We ran DFT-PBE on monoclinic MnZnP4 (space group P21/c) and found that its volume per atom is 20.5 Å3/atom.

When Cr3Si-type V3Ge is calculated with DFT (LDA), the density of states within about 0.2 eV of the Fermi energy is 1.521 states/eV per atom.

We ran PET-OMat-S (machine-learned potential) on monoclinic CrReS4 (space group P2/m) and found that its formation energy from the elements is -0.39 eV atom⁻¹.

When trigonal YbMg2Bi2 (space group P-3m1) (-1.2% equibiaxial strain in (0001)) is calculated with DFT-PBE, the minimum optical phonon frequency ω_min at the Γ point (imaginary modes negative) is 55.64 cm⁻¹.

We ran DFT-PBE on Co (space group Fm-3m) and found that its calculated density is 8.989 g/cm³, its avg. NN distance rNN is 2.488 Å, its length of lattice vector a is 3.518 Å and its mean bond length between the Co site and its 12 nearest neighbours is 2.488 Å. Measurements on it find a density of 8.8 g/cm³ (fcc, 298 K) and a = 3.537 Å (alpha, fcc).

We ran optB88-vdW on orthorhombic RbLiTa2O6 (space group Pmm2) (+2% [100] uniaxial strain, lateral dimensions fixed) and found that its strain energy is 5.697 meV atom⁻¹ and its applied uniaxial stress (σ > 0 for tension) is 6.844 GPa.

When a sheet of TiZr2S6 (+2.4% uniaxial strain in its plane, at right angles to a shortest lattice vector) is calculated with DFT-PBEsol, the resulting in-plane strain in the transverse direction is -0.409 %.

When hexagonal InCuSn2 (space group P-6m2) is calculated with PET-OMat-S (machine-learned potential), the minimum optical phonon frequency ω_min at the Γ point (imaginary modes negative) is 43.70 cm⁻¹.

When monoclinic tantalum pentoxide (space group Cm) is calculated with MACE-MPA-0 (machine-learned potential), the volume per atom is 13.2 Å3/atom. In the lab, Ta2O5 (Pmmm) shows a volume of 12.73 Å³/atom (diffraction).

When AgC12 (space group P6/mmm) is calculated with vdW-DF-cx (remark: doubtful: it relaxed to a cell whose proportions differ from the given one's by over 8%), the volume per atom is 10.6 Å3/atom.

When rhombohedral ScInN2 (space group R-3m) (-2% equibiaxial strain in (0001)) is calculated with WC, the computed direct gap Eg,dir is 2.328 eV.

We ran DFT-PBE on AuAgCd2 (space group Fm-3m) (remark: without LO-TO splitting) and found that its highest phonon wavenumber at q = 0 (without LO–TO splitting) is 118 cm⁻¹.